DFT-r2SCAN run on Cs₂RbScF₆ in Fm3̄m, cubic finished: calculated minimum direct band gap = 7.612 eV
DFT-r2SCAN run on InZn₂ in I4/mmm, tetragonal finished: volume per atom = 18 Å^3/atom
vdW-DF-C09 run on CdNi in R3̄m, rhombohedral finished: volume per atom = 15 Å^3/atom [experiment: CdNi (Fd-3m): volume = 15.39 Å³/atom (diffraction)]
B1WC run on SnSi₉ in I4̄, tetragonal finished: calculated band gap = 1.3 eV
BEEF-vdW run on Al₄PAs₃ in C2/m, monoclinic finished: E_form = -0.2 eV per atom
DFT-PBEsol run on In2SeS in R3m, on the lattice of Y2SeS (remark: without LO-TO splitting) finished: maximum zone-center phonon frequency (no LO-TO splitting) = 193 cm⁻¹
revTPSS run on Ba₃MgC₄N₈ in R3̄m, rhombohedral finished: orientationally averaged effective hole mass (harmonic average) = 1.117 m0
DFT-PBEsol run on MnSiAl in P4₂/mmc, tetragonal finished: crystallographic density Dx = 4.299 g cm⁻³, average distance from each atom to its closest neighbor = 2.404 Å, unit-cell edge length a = 4.046 Å, cell parameter along the c axis = 5.191 Å, average of the 6 shortest interatomic distances from the Si site = 2.467 Å
DFT-r2SCAN run on BaMgS₂O₈ in R3̄, rhombohedral, (101̄0) plane strained biaxially by -1.2% finished: lowest zone-center optical phonon frequency (negative if imaginary) = 101.9 cm⁻¹, orientationally averaged electronic relative permittivity εr,∞ = 2.657, long-wavelength index of refraction (isotropic average) = 1.630
DFT-PBEsol run on Pd₂InGa in P4/mmm, tetragonal finished: volume per atom = 16 Å^3/atom
LAK run on YNi₃Ga₂ in Cmmm, orthorhombic (remark: doubtful: it includes the strain energy of another functional's geometry) finished: E_form = -0.5 eV per atom
DFT-HSE06 run on HgGa2SeTe3 in P1 finished: E_form = -0.5 eV per atom
DFT-PBEsol run on La2Cu2Sn in Immm finished: bulk elastic modulus = 73 GPa
DFT-r2SCAN run on MoAu in Pmmn, orthorhombic finished: DOS near EF (about ±0.2 eV) = 0.604 states/eV per atom, average band velocity magnitude at EF = 4.709 10⁵ m/s, direction-averaged Drude plasma frequency = 5.405 eV, ⟨ρλ⟩ (orientational average) = 9.827 10⁻¹⁶ Ω m²
optB88-vdW run on thallous hexafluorophosphate in R3̄m, rhombohedral, (0001) plane strained biaxially by +1.6% finished: volume per atom = 15 Å^3/atom [experiment: unstrained TlPF6 (Pa-3): volume = 15.64 Å³/atom (diffraction)]
DFT-r2SCAN run on La2Fe2MnRhSi4 in C222 (remark: doubtful: the cell isn't fully relaxed) finished: net spin moment = 0.8 μB per atom
PET-OMAD-S (machine-learned potential) run on Cd₂HgZnTe₄ in P4̄m2, tetragonal finished: bulk elastic modulus = 42 GPa
HISS run on ScNbMoGa in P4mm, tetragonal finished: volume per atom = 18 Å^3/atom
DFT-PBEsol run on ReFePd in P3m1, trigonal, in the unit cell of ReFeNi finished: average distance from each atom to its closest neighbor = 2.464 Å, average of the 12 shortest interatomic distances from the Pd site = 2.612 Å
r²SCAN+SOC run on Zr₂Co₂Au in Immm, orthorhombic (remark: doubtful: the cells may be in different spin or electronic states, so their differences needn't come from the stated change) finished: DOS near EF (about ±0.2 eV) = 0.550 states/eV per atom
DFT-r2SCAN run on NbCrMo in Imma finished: E_form = 0.1 eV per atom
DFT-PBEsol run on CsRbWF₆ in P3m1, trigonal finished: E_form = -2.6 eV per atom
DFT-HSE06 run on In₂GaAl₂P₅ in I4̄m2, tetragonal finished: calculated band gap = 2.3 eV
BLYP run on Ba₃GeO₅ in P4̄3m, cubic finished: volume per atom = 20 Å^3/atom